{"compound": "Ca3BN3", "space_group": "P4/mmm", "method": "r²SCAN", "net spin moment [μB per atom]": 0.00}
{"compound": "Pd2ZrAl (01-12) surface", "space_group": "R-3m", "method": "r²SCAN", "γ_surf [J m⁻²]": 1.85}
{"compound": "YAcUO6", "space_group": "P3m1", "method": "r²SCAN", "volume [Å3/atom]": 14.1}
{"compound": "10 µm of 4H-AlGaN2, doped to 2e15 cm⁻³", "method": "PBEsol", "energy relative to the phase-separated binaries [meV/atom]": 14.6}
{"compound": "Zr2Ir2Zn (112) surface", "space_group": "Immm", "method": "r²SCAN", "work function φ [eV]": 3.97}
{"compound": "GeSi:Ga,Sn (10% Si, N_Ga = 10^20.44 cm⁻³, N_Sn = 10^20 cm⁻³, T_growth = 900 °C)", "method": "r²SCAN", "remark": "in holes, at the solubility limit", "log10 doping limit (cm⁻³)": 20.93}
{"compound": "Li8(O2)(PO4)2", "space_group": "C2/m", "method": "r²SCAN", "volume [Å3/atom]": 9.9}
{"compound": "HfCoGa5", "space_group": "I4/mmm", "method": "r²SCAN", "formation energy per atom [eV atom⁻¹]": -0.32}
{"compound": "CsLa2H2S2", "space_group": "R-3m", "method": "r²SCAN", "computed VBM–CBM gap [eV]": 0.00}
{"compound": "KVTeO5", "space_group": "P2_1/c", "method": "r²SCAN", "formation energy per atom [eV atom⁻¹]": -1.99}
{"compound": "Ge2SiO6", "space_group": "C2", "method": "r²SCAN", "ion-clamped dielectric constant (r²SCAN)": 2.73}
{"compound": "CaYOF3", "space_group": "P4/nmm", "method": "r²SCAN+rVV10", "self-trapping energy E_ST of a hole [eV]": 0.87, "STH level depth [eV]": 2.33, "activation energy for hole hopping [eV]": 0.02}
{"compound": "IrGe", "space_group": "Pnma", "method": "r²SCAN", "formation energy per atom [eV atom⁻¹]": -0.34, "experiment": "formation enthalpy = -66.2 kJ/mol (by direct synthesis calorimetry)"}
{"compound": "Gd2ZrC2Cl", "space_group": "P-3m1", "method": "r²SCAN", "⟨γ⟩_Wulff [J m⁻²]": 0.86, "flatness of the equilibrium crystal habit": 2.01, "elongation of the equilibrium morphology": 1, "5 nm particle formation energy [eV atom⁻¹]": -1.006}
{"compound": "Mg2PtAg", "space_group": "Fm-3m", "method": "LDA", "net spin moment [μB per atom]": 0.00}
{"compound": "Rb2BaHgF6", "space_group": "P2_1", "method": "r²SCAN", "computed direct gap E_g^dir [eV]": 3.90}